Simulation summary

triclinic MgZn<sub>2</sub>O<sub>3</sub> in P1, no. 1
functional: mBJ
computed widest gap near the Fermi level: 3.168 eV
computed gap between filled and empty levels: 3.168 eV
expt.: MgZn2O3 (alloy, P63mc): band gap 3.99 eV (film, optical transmission)

rhombohedral WPBr in R3m, no. 160
functional: PET-OMAD-S+D3(BJ) (machine-learned potential)
bulk modulus: 69 GPa

Sb4SSeTe4 in Pm, sheet, 2 layers
functional: PBE+D3
remark: doubtful
electron affinity: 4.91 eV

monoclinic ordered MgSe<sub>0.25</sub>Te<sub>0.75</sub> in Cm, no. 8
functional: HSEsol
computed band gap: 2.71 eV

triclinic ordered Sb<sub>2</sub>Se<sub>1.5</sub>Te<sub>1.5</sub> in P-1, no. 2, neutral Se monovacancy (3-fold site), calculated in a cell of 30 atoms
functional: PBEsol0
computed widest gap near the Fermi level: 1.066 eV
computed gap between filled and empty levels: 1.066 eV
expt.: undoped Sb2Se1.5Te1.5 (alloy): optical gap 0.09 eV (optical properties)

orthorhombic PbCdTe<sub>2</sub> in Pmn2<sub>1</sub>, no. 31, (100) slab, 9.1 Å thick film
functional: DFT (PBE)
computed smallest direct gap: 0.925 eV

zircon-type yttrium vanadate, neutral vanadium-on-Y antisite, calculated in a cell of 36 atoms
functional: DFT (PBEsol)
mean outward shift of the defect site's first shell of neighbours: -0.061 Å
largest shift of a host atom: 0.467 Å

L11 NiCu in R-3m, no. 166, (11-20) slab, 3.7 Å thick film
functional: optB88-vdW
work function: 4.34 eV

orthorhombic TiVSi<sub>4</sub> in F222, no. 22, (110) slab, 4.1 Å thick film
functional: DFT (PBE)
density of states within about 0.2 eV of the Fermi level: 0.700 states/eV per atom

tetragonal Co<sub>2</sub>NiSi<sub>6</sub> in I4/mmm, no. 139, (101) slab, 11.1 Å thick film
functional: DFT (PBE)
mean distance to the nearest neighbour: 2.299 Å
distance between the film's outermost nuclei: 10.21 Å
shortest distance between two atoms: 2.253 Å

orthorhombic TiCuAl<sub>2</sub> in Pmn2<sub>1</sub>, no. 31
functional: DFT (LDA)
density of states within about 0.2 eV of the Fermi level: 0.512 states/eV per atom

rhombohedral ordered Mg<sub>0.5</sub>Zn<sub>0.5</sub>Te in R3m, no. 160, (11-20) slab, 8.8 Å thick film
functional: DFT (PBEsol)
surface energy: 0.32 J/m²